RuSeTe (P21/c); r²SCAN; calculated widest DOS gap near the Fermi level EF 0.732 eV; calculated E_LUMO − E_HOMO 0.732 eV
perovskite potassium tantalate, point defect Cr_Ta, 12.5% Cr-doped; r²SCAN; calculated widest DOS gap near the Fermi level EF 0.375 eV; calculated E_LUMO − E_HOMO 0.375 eV; vs experiment: undoped KTaO3 (Pm-3m): band gap 3.6 eV (powder, diffuse reflectance absorption spectroscopy)
α-PbO2-type SnO2 (Pbcn), Mn substituting for Sn, 25% Mn; DD-RSH-CAM; calculated widest DOS gap near the Fermi level EF 4.572 eV; calculated E_LUMO − E_HOMO 4.572 eV; total spin moment ms of the cell 3 μB; maximum atom-resolved spin moment 3.028 μB; vs experiment: SnO2 (Pbcn): band gap 3.74 eV (film, optical transmission)
PtS (P42/m), Na substituting for Pt (site 1 of 3), 1 in 16; HSE; calculated widest DOS gap near the Fermi level EF 0.849 eV; calculated E_LUMO − E_HOMO 0.000 eV; vs experiment: undoped PtS (P42/mmc): optical gap 0.8 eV (300 K, direct)